dibarium silicide (space group Pnma, #62) / r²SCAN+rVV10 / cell volume per atom: 37.8 Å³/atom
Rb$_2$InBrCl$_2$ (space group I4/mmm, #139) / optB86b-vdW / cell volume per atom: 35.4 Å³/atom
ScCr$_2$Ga (space group Fm-3m, #225) / HSE06+D3 / cell volume per atom: 15.8 Å³/atom
KNaSO$_4$ (space group P3, #143) / r²SCAN / cell volume per atom: 13.8 Å³/atom [measured: KNaSO4 (P3m1): volume = 13.96 Å³/atom (diffraction)]
Pt3Ga2Al3Si (space group Imm2) / PBEsol / cell volume per atom: 16.8 Å³/atom
Ba3V2O8 (space group R-3m) / r²SCAN / cell volume per atom: 15.9 Å³/atom [measured: volume = 15.88 Å³/atom (diffraction)]
thallous oxide (space group P-3m1, #164) / r²SCAN / cell volume per atom: 24.0 Å³/atom [measured: Tl2O (R-3m): volume = 22.51 Å³/atom (diffraction)]
GeOSe (space group Cmc2$_1$, #36) / r²SCAN+rVV10 / cell volume per atom: 20.9 Å³/atom